Computed values

Within PBEsol, NaVN2 (Fd-3m) is found to have a K_0 of 110 GPa.
Within PBEsol, Mn2 P1 (P6₃/mmc, no. 194) (remark: doubtful: it relaxed to a cell whose proportions differ from the given one's by over 8%) is found to have a K_0 of 235 GPa.
Mg1 Ni2 Te3 (P6₃22, no. 182) (+1.6% biaxial strain in the (0001) plane, other dimensions held) was studied in PBEsol, where its electronic DOS in a window of about ±0.4 eV centered on the Fermi energy equals 0.618 states/eV per atom, its E_strain equals 5.844 meV atom⁻¹ and its average of the two in-plane principal stresses (tension taken as positive) equals 2.836 GPa.
C3 Cr1 Ta1 W2 (R3m, no. 160) was studied in PBEsol, where its E_form equals -0.15 eV atom⁻¹.
Fe1 Pt1 (Amm2, no. 38) was studied in PBEsol+DMFT, where its largest long-lived d-shell local moment in the paramagnetic state equals 2.698 μ_B and its maximum equal-time d-shell moment equals 2.894 μ_B.
Within r2SCAN+rVV10, H8 N2 S2 Si4 (C2/c, no. 15) is found to have a m_e* of 1.21 m₀.
Within rVV10, C₁₂H₈N₂S₄ (P-1, no. 2) is found to have a Hill shear modulus of 8.50 GPa, an isotropic Young's modulus in the Voigt–Reuss–Hill (VRH) scheme of 22.24 GPa and a Hill-averaged Poisson ratio of 0.309.
Be2 S1 Se4 Zn3 (R3m, no. 160) was studied in HSE06, where its average volume per atom equals 20.1 Å^3/atom.
Ir1 Li2 Mg1 (P4/mmm, no. 123) was studied in HSE06, where its energy relative to the I4/mmm phase equals 17.72 meV atom⁻¹.
Within PBEsol+D3(BJ), Zn6S2Te3Se (P1) is found to have a theoretical lowest direct bandgap of 1.036 eV.
Bi1 S1 Sb1 Te2 (Imm2, no. 44) was studied in PBEsol, where its electronic DOS in a window of about ±0.2 eV centered on the Fermi energy equals 0.651 states/eV per atom.
C12H16HgN2S8 (C2/m) was studied in CAM-B3LYP+SOC, where its theoretical electronic band gap equals 5.14 eV.
Within PET-MAD-S 1.6+D3(BJ) (machine-learned potential), Cu2HgSnTe4 (I-42m) (+3% biaxial strain in the (100) plane) is found to have an average volume per atom of 30.3 Å^3/atom.
Within optB86b-vdW, Co1 F3 Tl1 (P4/mmm, no. 123) is found to have an average volume per atom of 14.0 Å^3/atom.
Within PBE0, Ag1 Ba1 Bi1 (P6₃/mmc, no. 194) (remark: doubtful: the k-points may have missed a band edge, or a crossing of bands) is found to have a theoretical electronic band gap of 0.49 eV.
Co3 Pd1 (P-6m2, no. 187) was studied in PET-OMat-S (machine-learned potential), where its average volume per atom equals 12.1 Å^3/atom.
Ba2 O5 Pd3 (Cmmm, no. 65) (at 15 GPa) was studied in PBEsol, where its average volume per atom equals 13.6 Å^3/atom.
Within PBEsol, Ag1 Al8 Ni6 Pt1 (Cmmm, no. 65) is found to have a theoretical electronic band gap of 0.00 eV.
Fe1 Mn5 Ni8 Pt2 (P-1, no. 2) was studied in MS0, where its theoretical electronic band gap equals 0.00 eV.
Al3 Cu10 Ni1 (P3m1, no. 156) (at 12 GPa) was studied in r2SCAN, where its average volume per atom equals 11.3 Å^3/atom.
Within r2SCAN, Cu1 Ni1 O2 (I4₁22, no. 98) (+3% biaxial strain in the (100) plane) is found to have an average volume per atom of 10.3 Å^3/atom.
Al8 Ni3 Rh3 Ru2 (P4/mmm, no. 123) (P4/mmm order with 50% unlike pairs) was studied in PET-OMat-S (machine-learned potential), where its average volume per atom equals 13.0 Å^3/atom.
Within HSE06, Cu2ZnSi2 (C2/m) (+1% biaxial strain in the (001) plane) is found to have an average volume per atom of 15.1 Å^3/atom.
Ca1 Fe1 Ge2 Ru1 (I-4m2, no. 119) was studied in PBEsol, where its average volume per atom equals 16.9 Å^3/atom.
Within PBEsol, Al6 Ni1 Rh3 (Amm2, no. 38) (at 8 GPa) is found to have an average volume per atom of 12.8 Å^3/atom.
Within HSE06, Al1 In2 N4 Y1 (I4/mmm, no. 139) is found to have a theoretical lowest direct bandgap of 1.777 eV.
Within LAK, Co2 Mg1 Ta1 (Fm-3m, no. 225) is found to have an average volume per atom of 14.2 Å^3/atom.
C4 Nb6 Ta1 W1 (P3m1, no. 156) was studied in PET-OMAD-S (machine-learned potential) (remark: without LO-TO splitting), where its highest optical phonon frequency at Γ equals 656 1/cm.
CsCl-type RhIn (Pm-3m, no. 221) (+1% biaxial strain in the (110) plane, other dimensions held) was studied in HSE06, where its theoretical electronic band gap equals 0.00 eV.
Al4BN4Sb (R3m) was studied in vdW-DF3-opt2 (remark: doubtful: it includes the strain energy of another functional's geometry), where its E_form equals -0.89 eV atom⁻¹.
Within LDA, As2 Ce1 Ru2 (I4/mmm, no. 139) (+1% biaxial strain in the (001) plane) is found to have a net magnetization of 0.08 Bohr magnetons per atom. Experimentally, unstrained As2 Ce1 Ru2 (I4/mmm) has a saturation moment per atom of 0.234 μB (powder, in a saturating field, along c, 2 K, high-field magnetisation along the easy axis).
Within r2SCAN+D3(BJ), W4Te3 (R-3m) is found to have an electronic DOS in a window of about ±0.4 eV centered on the Fermi energy of 0.688 states/eV per atom.